Compound; Symmetry; Functional; Remark; Cell volume per atom [Å³/atom]; experiment
ordered Al1.5Ga2.5C3; Pm; DFT (r2SCAN); doubtful: two programs disagree under PBEsol; 12.0; -
AgAu2; I4/mmm; DFT (PBEsol); -; 16.8; -
TaZr2Se6; R-3; r2SCAN+rVV10+SOC; -; 24.2; -
Al6Cu2CoRu; P3m1; MACE-MPA-0 (machine-learned potential); -; 14.8; -
Bi2AuSr; P4/nmm; DFT (r2SCAN); -; 29.3; -
Hf2N2Se; Immm; PET-MAD-S 1.6 (machine-learned potential); -; 17.5; -
Pd10ZnAg; C2/m; SG4; -; 14.6; -
MgSr2Ba; P4mm; DFT (r2SCAN); -; 49.3; -
NbCo2Ga; Fm-3m; DFT (PBEsol); -; 12.7; volume = 13.17 Å³/atom (diffraction)
GaIr2Ta; I4/mmm; DFT (r2SCAN); -; 15.0; -
In2YRbI6; R3; hybrid DFT (HSE06); -; 49.3; -
V4AuAsN2; P-6m2; DFT (r2SCAN); -; 11.9; -